Pb incorporated on the Bi sublattice (Pb_Bi) in monoclinic BiVO4 in C2, No. 5 (1 in 4) was studied in CAM-B3LYP (remark: doubtful), where its computed maximum bandgap in the neighbourhood of the Fermi energy equals 4.099 eV.
Within r²SCAN-L, orthorhombic Ti2CoNiGe2 in Pmc21, No. 26 is found to have an electronic DOS in a window of about ±0.4 eV centered on the Fermi energy of 0.729 states/eV per atom.
Zn substituting for Ni in Ni3N in P6322 (1 in 18) was studied in r²SCAN+rVV10, where its substitution energy E_sub equals 0.2 eV.
Ni incorporated on the Cd sublattice (Ni_Cd) in cinnabar-type CdTe in P3121, No. 152 (1 in 12) was studied in SevenNet-0 (machine-learned potential) (remark: doubtful), where its substitution energy E_sub equals 1.1 eV.
Within HSE03+SOC, the cubic TaW2Mo(110) surface in Fm-3m, No. 225 (9.0 Å film) (remark: doubtful: it includes the strain energy of another functional's geometry) is found to have an E_surf of 3.4 J m-2.
Within r²SCAN, a neutral vacant Te site (Va_Te) in a sheet of WSTe (48-atom cell) (remark: doubtful) is found to have an electron affinity (EA) of 4.9 eV.
Within PBEsol, a (101) film of Ti4PtZn (about 9 Å thick, with Mn for the outermost Ti) is found to have an electronic DOS in a window of about ±0.2 eV centered on the Fermi energy of 0.872 states/eV per atom, a spin polarization P close to the Fermi level of -25.10 % and a maximum spin magnetic moment on a single atom of 3.643 Bohr magnetons.
orthorhombic Ca2GaSi in Amm2, No. 38 was studied in PBEsol, where its volume equals 24 Å^3/atom.
the tetragonal SrMgZnGe2(100) surface in I-4m2, No. 119 (4.4 Å film) was studied in PBEsol, where its electronic DOS in a window of about ±0.2 eV centered on the Fermi energy equals 0.389 states/eV per atom.
The (110) surface of AuSnSb2 in I-42d (9.0 Å film) was studied in HSE06 (remark: doubtful: the gap is so narrow that the bands may be crossed or inverted), where its computed min. direct gap equals 0.142 eV.
Within r²SCAN, Ca incorporated on the Sr sublattice (Ca_Sr) (3-fold site) in tetragonal Sr5Pt2Sn in I4/mcm, No. 140 (5% Ca) is found to have an electronic DOS in a window of about ±0.4 eV centered on the Fermi energy of 0.542 states/eV per atom.
Pb substituting for Al in Mo3Co3Al2 in R32 (1 in 8) was studied in r²SCAN+rVV10, where its substitution energy E_sub equals 2.3 eV.
Within optB88-vdW, Co incorporated on the Fe sublattice (Co_Fe) in tetragonal FeAl3Si2 in I4cm, No. 108 (1 in 4) (remark: doubtful: it includes the strain energy of another functional's geometry) is found to have a substitution energy E_sub of 0.1 eV.
Ti3NbAl8 in Cm was studied in MACE-MPA-0 (machine-learned potential), where its formation enthalpy equals -0.4 eV/atom.
Within PBEsol+DMFT, neutral antisite Ir on the Sn sublattice (Ir_Sn) in cubic TiMnIrSn in F-43m, No. 216 (32-atom cell) is found to have a maximum dynamically screened moment of a d shell in the paramagnetic state of 1.926 Bohr magnetons and a max. d-shell μ_inst of 2.614 Bohr magnetons.
Experiment gives Bi2Te3 (R-3m) a volume of 33.95 Å³/atom (diffraction). rhombohedral Bi2Te3 in R3m, No. 160 was studied in LDA, where its volume equals 33 Å^3/atom.
Within N12, the orthorhombic Cs2Sb(100) surface in Pnma, No. 62 (16.0 Å film) is found to have an electron affinity (EA) of 1.1 eV.
Within MACE-MPA-0 (machine-learned potential), monoclinic InAu2SnBi in C2/m, No. 12 (remark: without LO-TO splitting) is found to have an ω_max(Γ) of 139 cm-1.
Within HSE06, a neutral C-on-N antisite in Zr2Nb2CN in P4mm (24-atom cell, from the pure elements) (remark: doubtful: it includes the strain energy of another functional's geometry) is found to have a formation energy E_f of 0.8 eV.
Within r²SCAN+SOC, Y2SiS in I41/amd is found to have a computed E_gap of 0.0 eV.
In incorporated on the Ga sublattice (In_Ga) (site 3 of 4) in rhombohedral Ga3PSb2 in R3, No. 146 (1 in 24) was studied in AM05, where its computed E_LUMO − E_HOMO equals 0.000 eV.
Within MACE-MPA-0 (machine-learned potential), Ti4N3 in R-3m (remark: doubtful: the cell is unstable against strain in DFT) is found to have a polycrystalline shear modulus in the Voigt-Reuss-Hill approximation of 90.10 GPa, a Young's modulus (Voigt–Reuss–Hill average) of 237.7 GPa, an elastic stiffness coefficient c11 of 426.6 GPa, an elastic stiffness coefficient c12 of 103.9 GPa, an elastic stiffness coefficient c13 of 120.1 GPa and an elastic stiffness coefficient c33 of 429.4 GPa.
A neutral vacant S site (Va_S) in trigonal Zr5Sb3S in P-31m, No. 162 (54-atom cell, from the pure elements) was studied in r²SCAN, where its formation energy E_f equals 2.4 eV.
A (100) film of HfTiV2O8 (about 10 Å thick (on the ordered crystal's own axes), with S for the outermost O) was studied in HSE06, where its electronic DOS in a window of about ±0.2 eV centered on the Fermi energy equals 0.074 states/eV per atom, its spin polarization P close to the Fermi level equals 61.96 % and its maximum spin magnetic moment on a single atom equals 1.277 Bohr magnetons.